DFT results

At the HSE level, CsMgAlP2 in Cccm shows a computed least direct gap of 2.57 eV, a density of 3.09 g/cm³ and an energy above competing phases of -66 meV/atom.

According to r²SCAN, ScHf5C6 in P4/mmm has a bulk modulus of 229 GPa.

According to GGA-PBEsol, Pd2Pt8As3Se5 in P1 has a resistivity at 300 K of a square wire 8 nm wide of 66.5 μΩ cm.

According to r2SCAN+U, vanadyl arsenate in P4/n has a volume of 12.0 Å³ per atom. Experimentally, VO(AsO4) (P21/c) has a volume of 11.92 Å³/atom (298 K, diffraction).

At the HSE level, LaSm3O4Te2 in P4mm (remark: 4f levels left out) shows a computed least direct gap of 2.81 eV.

At the r²SCAN level, the (100) surface plane of TaZn3 in Pm-3m shows a surface energy of 2.15 J/m².

According to r²SCAN, TiRu7O16 in Immm has a volume of 10.5 Å³ per atom.

At the r²SCAN level, AgCuSiTe3 in Cc shows a magnetic moment of 0.00 μB per atom.

At the r2SCAN+rVV10 level, Cs2TlInAs2 in Ibam shows a formation energy of -0.49 eV per atom.

According to phonons at Γ and the response to a field (r2SCAN), In2GeS in Pna21 (temperature: 900, bands: hse06, carriers: holes, doping: 19) has a static permittivity, as AMSET was given it of 16.2 and a polar phonon's effective energy of 32 meV.

According to r²SCAN, CdGa2SnN4 in Pmn21 has a shear modulus of 76 GPa and a Young's modulus of 196 GPa.

According to r²SCAN, the (102) surface plane of NiAl9 in P4/mmm (no spin) has a work function of 4.10 eV.